crystal & space group & method & remark & calculated band gap [eV] & expt. \\
\hline
hexagonal KLaF$_4$ & P-6, no. 174 & HSE06 & - & 9.3 & - \\
BaMgSbH & P4/nmm, no. 129 & HSE06 & - & 1.4 & - \\
SrZnAsH & P3m1, no. 156 & HSE06 & - & 2.0 & - \\
LiSr(CO$_3$)F & P-6, no. 174 & HSE06 & - & 6.4 & - \\
W2XeS4 & P-6m2 & HSE06 & - & 2.1 & - \\
half-Heusler MnCoSb & F-43m & HSE06 & - & 0.0 & - \\
BaZn$_2$S$_3$ & Pmn2$_1$, no. 31 & r2SCAN & - & 2.5 & - \\
AuCu3-type ScGa$_3$ & - & r2SCAN & - & 0.0 & band gap = 0 eV (a metal, no gap) \\
BaPdH$_3$ & P4/mbm, no. 127 & PBEsol & - & 0.0 & - \\
Sr$_2$BiVO$_6$ & Cmc2$_1$, no. 36 & DD-r²SCANH with spin-orbit coupling & - & 5.0 & - \\
La$_4$Ac$_2$O$_6$Te$_3$ & Immm, no. 71 & r2SCAN & - & 2.4 & - \\
RhHg$_2$ & P4/mmm, no. 123 & r²SCAN+rVV10 & - & 0.0 & - \\
Li$_2$GeI$_4$ & P-3m1, no. 164 & r2SCAN & - & 2.2 & - \\
Rb$_2$Pt & Fm-3m, no. 225 & r2SCAN & - & 1.7 & - \\
Mn2Ga2S5 & P-3m1 & r²SCAN+rVV10 & - & 0.8 & band gap = 1.58 eV (powder, diffuse reflectance) \\
HoPd2Ge2 & P4/nmm & r2SCAN & 4f levels left out & 0.0 & - \\